Within vdW-DF3-opt1, Pd5InSe in P4/mmm (remark: doubtful: it includes the strain energy of another functional's geometry) is found to have a formation energy from the elements of -0.36 eV per atom.

ZnAu3 in Pm-3m was studied in HSEsol, where its bulk modulus equals 159 GPa.

potassium aurate(III) (KAuO2) in Cmcm was studied in DFT (PBEsol), where its average volume per atom equals 19.2 Å³ per atom. Measurements on KAuO2 (Pmmm) find a volume of 15.75 Å³/atom (diffraction).

In3Ga5P2As6 in R3m (+2.4% shear strain between [1-100] and [0001]) was studied in PET-OMAD-S (machine-learned potential) (remark: without LO-TO splitting), where its top zone-centre optical mode equals 348 1/cm.

Within PET-MAD-S 1.6 (machine-learned potential), NaCuSe in Cmcm (pressure: 4 GPa) is found to have an average volume per atom of 19.2 Å³ per atom. As measured, NaCuSe (P4/nmm) at ambient pressure has a volume of 19.11 Å³/atom (diffraction).

Within r2SCAN+SOC, CuGaSn in P4/nmm is found to have an average DOS within approximately ±0.2 eV of the Fermi level of 0.354 states/eV per atom.

ScPtAg2 in P4/mmm (pressure: 10 GPa) was studied in hybrid DFT (HSE06), where its lowest optical phonon frequency at Γ (imaginary shown as negative) equals 97.28 1/cm.

Within DFT (r2SCAN), Zr2Au4ZnAl in P-3m1 is found to have a mass per unit volume of 11.97 g/cc, a mean distance to the closest neighbouring atom of 2.722 angstrom, a unit-cell parameter a of 4.443 angstrom, a c of 8.621 angstrom and a mean distance d_avg of the 11 nearest atoms from the Au site of 2.858 angstrom.

Within DFT (r2SCAN), BaIr2Cd in R-3m is found to have a lowest optical phonon frequency at Γ (imaginary shown as negative) of 38.86 1/cm.

Within hybrid DFT (HSE06), NaGaGeS4 in I-4 is found to have an average volume per atom of 24.4 Å³ per atom.

Within rigid-ion Morse (force field), MnNiO2 in Cmmm (pressure: 4 GPa) is found to have a lowest optical phonon frequency at Γ (imaginary shown as negative) of 141.8 1/cm.

Within DFT (PBEsol), CaMgRh2O2 in Fmmm is found to have an average volume per atom of 14.1 Å³ per atom.